{"formula": "rhombohedral MgCdZn3S5", "sg": "No. 160", "case": "under uniaxial strain of +1% in the [1-100] direction", "xc": "r²SCAN", "remark": "without LO-TO splitting", "highest zone-center phonon [cm-1]": 393}
{"formula": "tetragonal VAu", "sg": "No. 129", "xc": "MACE-MPA-0 (machine-learned potential)", "remark": "without LO-TO splitting", "highest zone-center phonon [cm-1]": 168}
{"formula": "monoclinic SOCl2", "sg": "No. 11", "xc": "PBEsol+D3", "remark": "doubtful: it relaxed to a cell whose proportions differ from the given one's by over 8%; without LO-TO splitting", "highest zone-center phonon [cm-1]": 1183}
{"formula": "orthorhombic Sr2IrRhN2", "sg": "No. 47", "xc": "PET-OMat-S (machine-learned potential)", "remark": "without LO-TO splitting", "highest zone-center phonon [cm-1]": 837}
{"formula": "rhombohedral Mn3Fe5", "sg": "No. 155", "xc": "MEAM (force field)", "remark": "without LO-TO splitting", "highest zone-center phonon [cm-1]": 293}
{"formula": "rhombohedral Ag2MgHgF6", "sg": "No. 148", "xc": "r²SCAN", "remark": "without LO-TO splitting", "highest zone-center phonon [cm-1]": 466}
{"formula": "cubic ZnSe", "sg": "No. 225", "case": "(001) plane strained biaxially by +2%", "xc": "r²SCAN", "remark": "without LO-TO splitting", "highest zone-center phonon [cm-1]": 103, "expt.": "unstrained ZnSe (zincblende, F-43m): highest zone-centre phonon = 207 cm⁻¹ (Raman scattering)"}
{"formula": "cubic Ba3SrO4", "sg": "No. 221", "xc": "r²SCAN", "remark": "without LO-TO splitting", "highest zone-center phonon [cm-1]": 234}
{"formula": "SrZrSi2O7", "sg": "C2", "xc": "r2SCAN+D3(BJ)", "remark": "without LO-TO splitting", "highest zone-center phonon [cm-1]": 986}
{"formula": "rhombohedral Ru4GeSi3", "sg": "No. 146", "case": "at a pressure of 8 GPa", "xc": "r²SCAN", "remark": "without LO-TO splitting", "highest zone-center phonon [cm-1]": 453}
{"formula": "orthorhombic Ti3WPd2", "sg": "No. 65", "case": "at a pressure of 1.5 GPa", "xc": "PET-MAD-S 1.6 (machine-learned potential)", "remark": "without LO-TO splitting", "highest zone-center phonon [cm-1]": 270}
{"formula": "Zn4SSe3", "sg": "Cm", "case": "-1.5% biaxial strain in the (001) plane, other dimensions held", "xc": "GGA-PBEsol", "remark": "without LO-TO splitting", "highest zone-center phonon [cm-1]": 318}
{"formula": "trigonal HfZr3Se6Te2", "sg": "No. 156", "xc": "rVV10", "remark": "without LO-TO splitting", "highest zone-center phonon [cm-1]": 241}
{"formula": "trigonal Ge2Sn4Se5Te", "sg": "No. 156", "case": "(11-20) plane strained biaxially by -1%", "xc": "N12", "remark": "without LO-TO splitting", "highest zone-center phonon [cm-1]": 175}
{"formula": "monoclinic HfO2", "sg": "P21/c", "case": "+3% shear strain between [100] and [010]", "xc": "GGA-PBEsol", "remark": "without LO-TO splitting", "highest zone-center phonon [cm-1]": 762, "expt.": "unstrained HfO2 (P21/c): highest zone-centre phonon = 773 cm⁻¹ (Raman scattering)"}
{"formula": "tetragonal MgRuPd2", "sg": "No. 123", "xc": "r²SCAN", "remark": "without LO-TO splitting", "highest zone-center phonon [cm-1]": 294}
{"formula": "CaCrBr5Cl", "sg": "P1", "xc": "rVV10", "remark": "without LO-TO splitting", "highest zone-center phonon [cm-1]": 287}
{"formula": "cubic MgScCu2", "sg": "No. 225", "case": "(111) plane strained biaxially by +1%", "xc": "HSE", "remark": "without LO-TO splitting", "highest zone-center phonon [cm-1]": 267}
{"formula": "rhombohedral Ga2Al3As5", "sg": "No. 160", "xc": "GGA-PBEsol", "remark": "without LO-TO splitting", "highest zone-center phonon [cm-1]": 377}
{"formula": "orthorhombic MgLa2", "sg": "No. 63", "case": "(001) plane strained biaxially by -1%", "xc": "GGA-PBEsol", "remark": "without LO-TO splitting", "highest zone-center phonon [cm-1]": 200}
{"formula": "La3LuLi4O4", "sg": "I4mm", "case": "on the lattice of La3LuAg4O4", "xc": "r²SCAN", "remark": "without LO-TO splitting", "highest zone-center phonon [cm-1]": 563}
{"formula": "monoclinic PdSiS3", "sg": "No. 12", "case": "under uniaxial strain of -2.25% in the [010] direction", "xc": "rVV10", "remark": "without LO-TO splitting", "highest zone-center phonon [cm-1]": 548}
{"formula": "VIrRh", "sg": "P63/mmc", "xc": "SevenNet-0 (machine-learned potential)", "remark": "without LO-TO splitting", "highest zone-center phonon [cm-1]": 201}
{"formula": "rhombohedral Pb7Se6Te", "sg": "No. 160", "xc": "GGA-PBEsol", "remark": "without LO-TO splitting", "highest zone-center phonon [cm-1]": 167}
{"formula": "monoclinic In5PBi2Sb2", "sg": "No. 12", "xc": "r²SCAN", "remark": "without LO-TO splitting", "highest zone-center phonon [cm-1]": 211}
{"formula": "tetragonal AgMn2GaSe4", "sg": "No. 121", "xc": "r²SCAN", "remark": "not the ground state; without LO-TO splitting", "highest zone-center phonon [cm-1]": 239}
{"formula": "tetragonal SrAuO2", "sg": "No. 123", "xc": "GGA-PBEsol", "remark": "without LO-TO splitting", "highest zone-center phonon [cm-1]": 555}
{"formula": "tetragonal LaLuCu2O2S2", "sg": "No. 99", "xc": "PBEsol+U", "remark": "without LO-TO splitting", "highest zone-center phonon [cm-1]": 513}
{"formula": "rhombohedral ScZn3AlO6", "sg": "No. 160", "xc": "GGA-PBEsol", "remark": "without LO-TO splitting", "highest zone-center phonon [cm-1]": 685}
{"formula": "rhombohedral InGa3P2As2", "sg": "No. 160", "case": "strained +2.25% in shear between [0001] and [1-100]", "xc": "r²SCAN", "remark": "without LO-TO splitting", "highest zone-center phonon [cm-1]": 365}
{"formula": "tetragonal ScZrCu2", "sg": "No. 99", "xc": "MACE-MPA-0 (machine-learned potential)", "remark": "without LO-TO splitting", "highest zone-center phonon [cm-1]": 194}
{"formula": "hexagonal BBr3", "sg": "No. 176", "case": "at a pressure of 2 GPa", "xc": "PBEsol+D3", "remark": "without LO-TO splitting", "highest zone-center phonon [cm-1]": 796}